Calculated properties

Calculations on a neutral H interstitial defect in Ba2CoSi2O7 in No. 15 (24-atom cell) with PBEsol+DMFT yield a largest lasting moment of a d shell in the paramagnet of 2.884 μB and a largest instantaneous moment of a d shell of 2.906 μB.
Calculations on Y3Ir2Pd in No. 12 with HSE06 yield a density of states within about 0.4 eV of the Fermi level of 0.345 states/eV per atom.
In experiments on Bi2OS2 (P4/nmm), the optical gap is 0.99 eV (from a Tauc plot that assumes a direct transition, at an unstated temperature, by diffuse reflectance, on a powder). With DD-r2SCANH, we obtain for a substitutional As impurity at the S site (4-fold site) in Bi2OS2 in No. 67 (1 in 12) (remark: doubtful: a missing or small moment may come from starting with too little spin, or none) a calculated widest gap near the Fermi level of 0.723 eV, a calculated gap between filled and empty levels of 0.000 eV, a net spin moment of the cell of 0.000 μB and a largest spin moment on one atom of 0.000 μB.
With PBEsol+U, we obtain for a substitutional As impurity at the S site in NpOS in No. 129 (1 in 8) a net spin moment of the cell of 25.47 μB and a largest spin moment on one atom of 2.941 μB.
Calculations on a substitutional Hg impurity at the Ag site in Ca2AgIn in No. 225 (1 in 8) with r2SCAN yield a lattice constant a of 7.549 Å, a mean distance from the doped site to its 8 nearest neighbours of 3.281 Å and a change in volume per atom of 0.397 %.
With PBEsol, we obtain for a substitutional Cr impurity at the Mo site in BaMoF6 in No. 148 (1 in 4) a density of states within about 0.4 eV of the Fermi level of 0.512 states/eV per atom, a spin polarisation near the Fermi level of 99.93 %, a net spin moment of the cell of 8 μB and a largest spin moment on one atom of 2.196 μB.
With PBEsol+D3(BJ), we obtain for CaMgS2 in No. 63 (remark: doubtful: it includes the strain energy of another functional's geometry) an energy of formation of -1.88 eV/atom.
Calculations on the neutral I self-interstitial in Cs3MnI5 in No. 140 (36-atom cell, from the pure elements) with PBEsol yield a defect formation energy of 0.12 eV.
Calculations on Zr10AlSnSb4 in No. 97 with PBEsol yield an energy of formation of -0.74 eV/atom.
With r2SCAN, we obtain for a substitutional Ca impurity at the Y site in Y2IrAl3 in No. 194 (1 in 12) a density of states within about 0.4 eV of the Fermi level of 0.451 states/eV per atom.
Calculations on H6NC2OCl in No. 11 with r2SCAN+D3(BJ) yield a lattice constant a of 5.821 Å, a lattice constant b of 6.135 Å and a lattice constant c of 6.220 Å.
Calculations on the (110) surface plane of Fe2Al in No. 141 (7.6 Å film) with MACE-MPA-0 (machine-learned potential) yield a surface energy of 2.15 J/m2.
Calculations on Sb substituting for Te in Hg2STe in P-4m2 (1 in 8) with HSE06 (remark: doubtful: it includes the strain energy of another functional's geometry) yield a substitution energy of 1.37 eV.
With r2SCAN, we obtain for Pb substituting for Ni in Ni in Fm-3m (1 in 27) (remark: doubtful) a net spin moment of the cell of 16.77 μB.
With PBEsol, we obtain for a substitutional Cl impurity at the O site (next to 1 Ge and 1 Si) in GeSiN2O in No. 7 (1 in 8) a net spin moment of the cell of 1 μB and a largest spin moment on one atom of 0.181 μB.
Calculations on the (001) surface of KMnCl3 in P21/m (8.0 Å film) with HSE06 (remark: not the ground state) yield a calculated band gap of 4.95 eV.
Calculations on PtNi3O6 in R3 with HISS yield a calculated widest gap near the Fermi level of 2.510 eV, a calculated gap between filled and empty levels of 2.510 eV and a largest spin moment on one atom of 1.753 μB.
Calculations on the (11-20) surface of LiMgH3 in R-3 (7.4 Å film) with PBEsol yield an electron affinity of 2.18 eV.
With PBEsol, we obtain for Sc3GeTe2 in No. 15 a bulk modulus of 73 GPa.
Calculations on the (110) surface of SiN2 in Pa-3 (6.3 Å film) with WC yield an electron affinity of 4.89 eV.
With PBEsol, we obtain for a substitutional In impurity at the Zn site in Mg2IrZn2 in No. 15 (1 in 12) a density of states within about 0.4 eV of the Fermi level of 0.350 states/eV per atom.
With MS0, we obtain for the (100) surface plane of ZrNb2N in No. 129 (8.2 Å film) a work function of 3.30 eV.
Calculations on ordered Hg0.8Zn0.2Se0.4Te0.6 in No. 160 with PET-MAD-S 1.6 (machine-learned potential) yield a bulk modulus of 43 GPa.
Calculations on a neutral Mg-on-Hf antisite in MgHfO3 in R-3 (70-atom cell) with r2SCAN yield a mean outward shift of the defect site's first shell of neighbours of 0.009 Å and a largest shift of a host atom of 0.098 Å.